Simulation summary

La2RuAlO6 (P4/mmm, tetragonal) by WC (remark: doubtful) -> total magnetic moment per atom 0.00 μB per atom
MnFe2Pd4Ni5 (Pmm2, orthorhombic), +2% biaxial strain in the (001) plane, other dimensions held by r²SCAN -> total magnetic moment per atom 1.29 μB per atom
PbSi4C5 (R3m, rhombohedral), +1.2% biaxial strain in the (0001) plane by PET-MAD-S 1.6 (machine-learned potential) -> strain energy E_s 4.915 meV per atom, average in-plane stress (tensile positive) 5.321 GPa
ordered CoGe0.5Si0.5 (P2_1, monoclinic), -0.5% uniaxial strain along [001] by PET-OMat-S (machine-learned potential) -> volume 11.6 Å3/atom
fcc Ag by PBE -> density of states N(E) averaged over approximately E_F ± 0.4 eV 0.270 states/eV per atom
Tl3AsSe3 (R3m, rhombohedral), on the lattice of Tl3AsS3 by PBE -> calculated E_gap 0.34 eV [expt.: unstrained Tl3AsSe3 (R3m): band gap 1.3 eV]
stishovite (SiO2) (P4_2/mnm, tetragonal) by GW (G0W0@PBE) -> calculated E_gap 7.78 eV [expt.: optical gap 8.75 eV (single crystal, 290 K, optical absorption threshold)]
NiSi (Pmmn), +3.6% biaxial strain in the (010) plane by PBEsol -> density of states N(E) averaged over approximately E_F ± 0.2 eV 0.296 states/eV per atom, Fermi velocity averaged over the Fermi surface 5.837 10⁵ m/s, strain energy E_s 16.61 meV per atom, average in-plane stress (tensile positive) 5.013 GPa
ordered Ta0.5Nb0.5Co2 (F-43m, cubic) by MACE-MPA-0 (machine-learned potential) -> volume 12.8 Å3/atom
C (Fd-3m) by GFN1-xTB (tight binding) -> energy difference ΔE with respect to the P63/mmc phase -212.6 meV per atom
MgCd2MnS4 (Pm, monoclinic), +1.8% shear strain between [100] and [001] by PBE -> largest local magnetic moment (spin contribution) 4.122 μB
In3AlP2As2 (Amm2, orthorhombic), Amm2 order with 42% unlike pairs by r²SCAN -> calculated E_gap 1.03 eV
W2MoReS8 (Pmm2, orthorhombic), on the lattice of W2MoReSe8 by LDA -> density of states N(E) averaged over approximately E_F ± 0.4 eV 0.272 states/eV per atom
GdTi3F15 (R3m) by PBE+U -> total magnetic moment per atom 0.37 μB per atom
GeSi11 (Cm, monoclinic) by PET-MAD-S 1.6 (machine-learned potential) -> volume 20.4 Å3/atom
K2NiS2O6 (R-3m, rhombohedral) by PBE+U -> largest local magnetic moment (spin contribution) 1.810 μB